MnRh6Al5 (Cmmm), (010) surface, 6.3 Å film; HSE; WF 4.72 eV
rhombohedral NiCu8Ga6 (R-3), (0001) surface, t_film = 9.9 Å; HSEsol; WF 4.29 eV
tetragonal BaMg2AuZn (I4mm), (100) surface, t_film = 4.5 Å; MS1; WF 2.57 eV
rhombohedral Sc4Ir2Rh (R-3m), (0001) surface, t_film = 7.3 Å; HSE12s; WF 2.84 eV
trigonal Fe2Co2PtNi (P-3m1), (10-10) surface, t_film = 14.0 Å; HSE; WF 3.99 eV
tetragonal HfTa4Si3 (I4/mcm), (101) surface, t_film = 11.3 Å; HISS; WF 4.09 eV
rhombohedral Hf3NbN4 (R-3m), (11-20) surface, t_film = 4.7 Å; r2SCAN+rVV10; WF 3.74 eV
trigonal FeCo3Ni8 (P-31m), (10-10) surface, t_film = 3.7 Å; PBEsol+SOC; WF 4.62 eV
TiCrC (R3m), (11-20) surface, 7.4 Å film; MS-B86bl; WF 3.09 eV
orthorhombic YGe (Pnma), (100) surface, t_film = 7.9 Å; HSEsol; WF 2.44 eV
Mo2SeTe3 (Pm), sheet, 3 layers; r2SCAN+rVV10+SOC (remark: doubtful); WF 4.54 eV
CuInSn, (101)-cut slab, ≈11-Å-thick layer, film plane {111} in the underlying cubic frame; DFT-LDA; WF 4.42 eV
rhombohedral BaIrNiZn (R3m), (11-20) surface, t_film = 8.5 Å; r²SCAN; WF 3.21 eV
Ni2As (Fm-3m), (111) surface, 12.5 Å film; HSEsol; WF 4.82 eV
Pd2Ga2Al, (10-10)-cut slab, ≈11-Å-thick layer with the outermost Ga substituted by Zn, indices in the ordered crystal's lattice basis; HSEsol; WF 4.38 eV
RuRhAl2 (Fm-3m), (110) surface, 6.3 Å film; HSE; WF 4.72 eV
tetragonal Sr4Mg3 (I4/mmm), (110) surface, t_film = 8.6 Å; DFT-LDA; WF 2.91 eV
tetragonal Ti3MoRh2 (P4/mmm), (110) surface, t_film = 4.4 Å; r²SCAN; WF 4.35 eV
monoclinic ordered AgBr0.5Cl1.5 (Pm), nanosheet, 5 layers thick; DFT-LDA (remark: doubtful); WF 6.96 eV
BaZn2Al (R-3m), (11-20) surface, 6.6 Å film; r2SCAN+SOC; WF 3.22 eV
Sc2SiS, (11-20) film, about 7 Å thick ({110} on the underlying cubic axes), with In for the outermost Sc; rev-vdW-DF2 (remark: doubtful); WF 4.30 eV
monoclinic FeCo2 (C2/m), (001) surface, t_film = 4.0 Å; GGA-PBEsol; WF 4.91 eV
monoclinic TaMoN (Cm), (010) surface, t_film = 7.3 Å; GGA-PBEsol; WF 4.01 eV
VCr8 (I4/mmm), (110) surface, 12.0 Å film; rMS-RPBEl; WF 4.63 eV
PdZn5, (010)-cut slab, ca. 12 Å thick, outermost zinc exchanged for indium; HSE; WF 3.66 eV
Y2CoAl4Ge2, (001)-cut slab, ≈10-Å-thick layer with the outermost Y substituted by Sc, indices in the ordered crystal's lattice basis; GGA-PBEsol; WF 3.41 eV
PdSn (P63/mmc), (10-10) surface, 3.5 Å film; r2SCAN+rVV10; WF 4.54 eV
V2Te3, point defect Bi_Te (site 1 of 3) in a sheet, doped with 16.7% bismuth; GGA-PBEsol (remark: doubtful); WF 4.49 eV
orthorhombic Pd6CuAl2 (Fmmm), (100) surface, t_film = 8.0 Å; r2SCAN+D3(BJ)-ATM; WF 4.75 eV
Hf5Se4 (I4/m), (110) surface, 14.6 Å film; r²SCAN; WF 3.41 eV
hexagonal TiTe2 (P63mc), nanosheet, 3 layers thick; vdW-DF-cx; WF 5.05 eV; vs observed: TiTe2 (1T-CdI2 type, P-3m1): work function = 5.5 eV ((001) face, very-low-energy electron diffraction)
MnAlB (C2/m), (010) surface, 7.3 Å film; r²SCAN; WF 4.60 eV